PBE run on trigonal Ga3PSb2 (space group P3m1), S replacing P (S_P) (site 1 of 2), substitution level 1/6 finished: lattice constant a = 4.245 Å, lattice constant c = 20.79 Å, mean distance from the doped site to its 4 nearest neighbours = 2.624 Å, change in volume per atom = 0.711 %
HSE06 run on fluorite-type SrCl2 (space group Fm-3m) finished: computed widest gap near the Fermi level = 6.609 eV, computed gap between filled and empty levels = 6.609 eV; vs measured: band gap 7.5 eV (Cl K and L2)
PBEsol run on W4TeS7, ultrathin sheet (remark: doubtful) finished: electron affinity = 5.54 eV
LDA run on monoclinic TiSi2O6 (space group C2), P replacing O (P_O) (site 3 of 3), substitution level 1/24 (remark: doubtful: it includes the strain energy of another functional's geometry) finished: substitution energy = 6.48 eV
PBE run on FeB-type TiSi (space group Pnma), (010) slab, 5.5 Å thin film finished: work function = 4.10 eV
WC run on monoclinic NiPt2Pd3Si2Ge (space group Pm) finished: computed band gap = 0.00 eV
PBE run on fluorite-type Ga2Au finished: bulk modulus = 70 GPa
PBE0@PBE run on Ga3Al2AsSb4 (space group Imm2) finished: computed band gap = 1.53 eV
PBEsol run on rutile CrO2 (space group P4_2/mnm), (001) slab, 7.2 Å thin film finished: surface energy = 1.79 J/m2
PBE run on orthorhombic Al4GaAs5 (space group Imm2) finished: mean electron mass = 0.09 m_e
LDA run on trigonal ZrSSe (space group P3m1) finished: volume = 22.4 Å³/atom
PBEsol run on MgZnO2 (space group R3m), P substituting for O (next to 3 Mg and 1 Zn), under +3% of biaxial strain in the (0001) plane ({111} on the underlying cubic axes), 1 in 14 finished: net spin moment of the cell = 1 μB, largest spin moment on one atom = 0.620 μB
LDA run on tetragonal CaLiSb (space group P4/nmm), Se replacing Sb (Se_Sb), +1% biaxial strain in the (001) plane (indexed on the ordered cell), 1 in 8 (remark: doubtful: it includes the strain energy of another functional's geometry) finished: substitution energy = -0.47 eV
revPBE run on AlP, (110) surface slab, ≈8 Å thick, P → Sb substitution at the outermost P sites finished: ionization energy = 4.27 eV
LDA run on pseudobrookite-type Ti2MgO5, (001) slab, 4.9 Å thin film finished: mean distance to the nearest neighbour = 1.801 Å, distance between the film's outermost nuclei = 4.001 Å, shortest distance between two atoms = 1.675 Å
PBEsol run on Ga2AlBi3 (space group I-4m2) finished: lowest optical phonon at the zone centre (negative if imaginary) = 33.82 cm⁻¹
PBE run on tetragonal GeAs (space group P4/mmm) finished: density = 6.090 g/cm³, mean distance to the nearest neighbour = 2.701 Å, mean distance from Ge to its 6 nearest neighbours = 2.720 Å, mean distance from As to its 6 nearest neighbours = 2.720 Å; vs measured: GeAs (tetragonal high-pressure phase (distorted NaCl), quenched, I4mm): density 6.1 g/cm³ (X-ray density)
SCAN run on cubic CdZnLi4Cl8 (space group F-43m) (remark: doubtful: it includes the strain energy of another functional's geometry) finished: energy of formation = -1.77 eV/atom
HSE06@PBE run on orthorhombic Ge2SSe (space group Pmc2_1), ultrathin sheet, 1-layer finished: computed smallest direct gap = 1.952 eV; vs measured: bulk Ge2SSe (alloy, Pnma): smallest direct gap 1.38 eV (polarised absorption and photoreflectance)
PBEsol run on rhombohedral Ba2PCl (space group R-3m), (11-20) slab, 4.6 Å thin film finished: ionization energy = 2.98 eV
PBEsol run on orthorhombic Co2C (space group Pnnm), (100) slab, 10.8 Å thin film finished: density of states within about 0.2 eV of the Fermi level = 0.932 states/eV per atom, spin polarisation near the Fermi level = -38.78 %, largest spin moment on one atom = 0.852 μB
PBE run on wurtzite BN, (11-20) slab, 5.1 Å thin film finished: electron affinity = 2.64 eV; vs measured: BN (cubic, F-43m): electron affinity -0.3 eV
PBEsol run on CoAg (space group P-6m2), (11-20) surface, 6.7 Å film finished: work function = 4.42 eV
r²SCAN run on L10 NiFe (space group P4/mmm) finished: net moment = 1.70 μB/atom; vs measured: Fe0.5Ni0.5 (alloy, Fm-3m): saturation moment per atom 1.65 μB (magnetisation)
PBEsol run on In2Ga4SeS5, Zn substituting for Ga (site 1 of 4) in a sheet, 1 in 12 finished: ionization energy = 5.78 eV
r2SCAN+D3(BJ) run on hexagonal Ga2TeSe (space group P6_3mc), ultrathin sheet, 2L finished: mean distance to the nearest neighbour = 2.497 Å, height between the outermost atoms = 13.13 Å, mean spacing of the layers = 8.289 Å
LDA run on hexagonal MoTiTe4 (space group P-6m2), Bi replacing Te (Bi_Te) (next to 3 Ti), substitution level 1/16 (remark: doubtful: it includes the strain energy of another functional's geometry) finished: substitution energy = 1.22 eV
LAK run on Hf2Zr3CN4 (space group Cm) finished: density of states within about 0.4 eV of the Fermi level = 0.280 states/eV per atom
PBEsol run on rhombohedral HfTiCN (space group R3m) finished: density of states within about 0.2 eV of the Fermi level = 0.296 states/eV per atom, mean Fermi velocity = 6.712 10⁵ m/s
PBEsol run on Pb4Zr2HfTiO12 (space group Amm2) finished: mean distance from Hf to its 5 nearest neighbours = 2.052 Å
PBE run on rhombohedral TiSiC2 (space group R3m) finished: lattice constant a = 3.196 Å, lattice constant c = 16.12 Å, density = 3.492 g/cm³, mean distance to the nearest neighbour = 1.942 Å, shortest distance between two atoms = 1.913 Å
PBEsol run on NbAs2 (space group C2/m), neutral As-on-Nb antisite, 36-atom cell, As-rich (remark: doubtful: it includes the strain energy of another functional's geometry) finished: defect formation energy = 2.00 eV